Calculations on a (100)-oriented TaNb2CrN2 surface (space group No. 129) (4.6 Å thin film) with GGA-PBEsol yield a D(E) averaged from about 0.2 eV below to about 0.2 eV above EF of 0.766 states/eV per atom. Calculations on a (110)-oriented NbVMn2 surface (space group No. 123) (6.2 Å thin film) with PBEsol+DMFT yield a maximum dynamically screened moment of a d shell in the paramagnetic state of 0.853 Bohr magnetons, a maximum short-time (τ = 0) d-shell moment of 2.215 Bohr magnetons and a quasiparticle mass renormalisation of 1.662. Calculations on NiBi2 (space group No. 205) with GGA-PBEsol yield a D(E) averaged from about 0.4 eV below to about 0.4 eV above EF of 0.517 states/eV per atom. With HSE, we obtain for the (11-20) surface of GaAlPAs (space group P3m1) (5.9 Å film) a ⟨dNN⟩ of 2.357 angstrom, a geometric slab thickness excluding atomic radii of 4.447 angstrom and a shortest interatomic distance of 2.302 angstrom. With SevenNet-0 (machine-learned potential), we obtain for a (001)-oriented ZrCrB surface (space group No. 129) (20.1 Å thin film) a surface formation energy of 1.22 J/m². With GGA-PBEsol, we obtain for P replacing Si (P_{Si}) (site 4 of 8) in SnGeSi4 (space group No. 6) (1 out of 16) a substitution energy of 0.32 eV. With r2SCAN+rVV10, we obtain for a (100)-oriented Pb3Sn2SSe4 surface (space group No. 139) (8.5 Å thin film) an ionization potential of 4.58 eV. With r2SCAN+SOC, we obtain for a neutral Ti vacancy (V_{Ti}) in Ti2WTa2C5 (space group No. 166) (supercell size: 40 atoms, reference: pure elements) a formation energy of 5.77 eV. With r²SCAN, we obtain for Fe substituting for Pd in RhCoPd2As2 (space group P-4m2) (1 in 8) (remark: doubtful: the cell may not be fully relaxed) a unit-cell edge length a of 3.781 angstrom, a cell length c of 6.124 angstrom, a mean dopant–nearest-neighbour distance of 2.408 angstrom and a volume change per atom of -0.457 %. Calculations on Ba3AsO (space group No. 221) with SCAN+rVV10 yield a D(E) averaged from about 0.4 eV below to about 0.4 eV above EF of 0.490 states/eV per atom. With BEEF-vdW, we obtain for Rb replacing Ba (Rb_{Ba}) (14-fold site) in Ba5SnGe2 (space group No. 69) (1 out of 20) (remark: doubtful: it includes the strain energy of another functional's geometry) a substitution energy of 0.79 eV. With DFT-LDA, we obtain for platinum silicide (space group No. 140) (remark: doubtful: it includes the strain energy of another functional's geometry) an E_form of -0.56 eV atom⁻¹. As measured, PtSi (Pnma) has a formation enthalpy of -120 kJ/mol, or -0.62 eV/atom (298.15 K).